titanium nitride
functional: DFT (LDA)
mean atomic volume: 9.1 Å³/atom
measured: volume = 9.51 Å³/atom (diffraction)

Hf2Ag (I4/mmm), +3% biaxial strain in the (001) plane
functional: DFT-PBEsol
mean atomic volume: 20.3 Å³/atom

TaRu$_2$Ag (Fm-3m)
functional: DFT-PBE
E$_{form}$: 0.13 eV atom⁻¹

LiCdVO4 (P4322)
functional: DFT-r2SCAN
maximum spin magnetic moment on a single atom: 0.000 μB

Sr$_2$Tl$_2$NP (Pmmm), under 1 GPa pressure
functional: DFT-r2SCAN
mean atomic volume: 27.4 Å³/atom

TaMoSSe$_3$ (P3m1)
functional: rev-vdW-DF2
unit cell dimension a: 3.343 Å
unit-cell edge length c: 12.77 Å
ρ: 7.333 g cm⁻³
avg. NN distance r$_{NN}$: 2.532 Å

Pb$_2$Zn$_2$S$_3$Se (P3m1), in the Cd$_2$Zn$_2$S$_3$Se lattice
functional: DFT-PBEsol
hole effective mass (harmonic mean over directions): 0.900 m0

In$_3$PAs$_2$ (P3m1), (0001)-plane biaxial strain: +3%
functional: GFN1-xTB (tight binding)
total energy per atom referenced to zero strain: 13.72 meV per atom
average of the two in-plane principal stresses (tension taken as positive): 2.638 GPa